Computed values

GGA-PBE gives PbMnAs2 (R3m) (4 GPa) a volume of 26.2 Å³/atom.
GFN1-xTB (tight binding) predicts that AlB4N4P (R3m) ((0001) plane strained biaxially by +0.75%) has a volume of 8.3 Å³/atom.
GGA-PBE predicts that Li2MgTa2O7 (I4/mmm) has a volume of 11.9 Å³/atom.
GGA-PBEsol gives cubic perovskite EuNbO3 a volume of 12.8 Å³/atom. Measurements on EuNbO3 (Imma) find a volume of 12.92 Å³/atom (90 K, diffraction).
GGA-PBE predicts that tetragonal tungsten disilicide ((001) plane strained biaxially by -2.4%) has a volume of 13.2 Å³/atom. Measurements on unstrained WSi2 (I4/mmm) find a volume of 13.48 Å³/atom (diffraction).
PET-OMat-S (machine-learned potential) predicts that SnSi2CGe2 (Imm2) (+2.4% biaxial strain in the (001) plane) has a volume of 20.2 Å³/atom.
GGA-PBE gives WMoCSi (P3m1) ((0001) plane strained biaxially by -1%) a volume of 12.5 Å³/atom.
GGA-PBE gives CoNi2Cu2 (R3m) ((0001) plane strained biaxially by +1%) a volume of 11.4 Å³/atom.
MACE-MPA-0 (machine-learned potential) gives ErTlSe2 (R-3m) a volume of 29.2 Å³/atom.
r²SCAN gives zincblende indium(III) phosphide (F-43m) a volume of 25.7 Å³/atom. Experimentally, it has a volume of 25.27 Å³/atom (diffraction).
GGA-PBE predicts that BaRhAgAs2 (I-4m2) (+1.5% biaxial strain in the (001) plane) has a volume of 22.9 Å³/atom.
GGA-PBE gives wurtzite aluminium phosphide a volume of 20.9 Å³/atom.
PET-OMat-S (machine-learned potential) predicts that TlRbH2 (P4/mmm) has a volume of 21.3 Å³/atom.
rVV10 gives NbSnTe4 (P3m1) ((0001) plane strained biaxially by +1.5%) a volume of 31.6 Å³/atom.
GGA-PBEsol predicts that B4AlNP4 (R3m) has a volume of 11.5 Å³/atom.
SevenNet-0 (machine-learned potential) predicts that cubic double perovskite barium ferromolybdate (4 GPa) has a volume of 13.6 Å³/atom. In the lab, Ba2FeMoO6 (Fm-3m) at ambient pressure shows a volume of 13.13 Å³/atom (diffraction).
r2SCAN+D3(BJ) gives CuTe (copper(II) telluride) (Fm-3m) a volume of 19.9 Å³/atom. Experimentally, CuTe (Pmmn) has a volume of 22.45 Å³/atom (diffraction).
GGA-PBEsol predicts that Ga5P2As2Sb (I-4m2) has a volume of 22.7 Å³/atom.
GGA-PBE predicts that α-tantalum hemicarbide (P-3m1) has a volume of 14.0 Å³/atom. In the lab, Ta2C (P-3m1) shows a volume of 13.77 Å³/atom (293 K, diffraction).
PET-OMAD-S (machine-learned potential) gives VSiC2 (P63mc) (at 5 GPa) a volume of 10.6 Å³/atom.
r²SCAN gives Sn2GeC (P-4m2) a volume of 21.9 Å³/atom.
MACE-MPA-0 (machine-learned potential) gives Sr2TiSnO6 (Pmm2) a volume of 13.1 Å³/atom.
SevenNet-l3i5 (machine-learned potential) predicts that Cd6SeSTe4 (P3) has a volume of 33.5 Å³/atom.
MACE-MPA-0 (machine-learned potential) gives Sr2ZrTiO6 (Amm2) (relaxed from orthorhombic Amm2) a volume of 13.8 Å³/atom.